First-principles data

Q: What does PBE give for NaLiTaVO6 (R3, rhombohedral) (biaxial ε∥ = -1.2%, (11-20) plane)?
A: The hole mass (harmonic mean over directions) is 3.228 m_e.

Task: estimate the PBE result for WTiO4 (Cmmm, orthorhombic) (biaxially strained by +3% in the (010) plane, cell otherwise fixed).
Answer: density of states within about 0.2 eV of the Fermi level 0.689 states/eV per atom

Q: What does HSE06 give for Al2CS (P3m1) (-0.8% biaxial strain in the (11-20) plane)?
A: The calculated smallest direct gap is 3.257 eV.

Q: What does PET-MAD-S 1.6 (machine-learned potential) give for Zn5S3Se2 (R3m) (+2% uniaxial strain along [1-100])?
A: The energy relative to the unstrained cell is 2.248 meV/atom and the uniaxial stress, positive in tension is 1.752 GPa.

Task: estimate the PBE0@PBE result for Zr3N2O3 (Cmcm, orthorhombic) (biaxial ε∥ = +2.4%, (001) plane).
Answer: calculated smallest direct gap 5.169 eV

Task: estimate the GW (G0W0@PBE) result for KAg2PS4 (I-42m, tetragonal) (at 6 GPa).
Answer: calculated smallest direct gap 1.969 eV

Q: What does PBEsol give for MnFe2Ni9 (P-3m1) (-1.5% biaxial strain in the (0001) plane)?
A: The magnetic moment is 1.2 μB/atom.

Task: estimate the r²SCAN+rVV10 result for an atomically thin sheet of SnO2 (tin dioxide).
Answer: electron affinity 5.4 eV

Task: estimate the PBEsol result for ReMoO6 (P4/mbm, tetragonal).
Answer: density of states within about 0.4 eV of the Fermi level 0.159 states/eV per atom

Task: estimate the LDA result for ordered Ru3Ge0.5Sn0.5 (R-3m, rhombohedral) (remark: doubtful).
Answer: formation energy 0.2 eV/atom

Q: What does PBEsol give for Si3C (R3m, rhombohedral)?
A: The lattice constant c is 18.06 Å.

In the lab, Rb3TaO8 (I-42m) shows a = 7.062 Å (single crystal, 293 K, single-crystal X-ray diffraction).
Q: What does PBEsol give for Rb3TaO8 (I-42m, tetragonal)?
A: The density is 4.727 g/cm³, the mean distance to the nearest neighbour is 1.868 Å, the lattice constant a is 7.063 Å, the lattice constant c is 7.962 Å and the mean distance from the Rb site to its first shell of neighbours is 3.035 Å.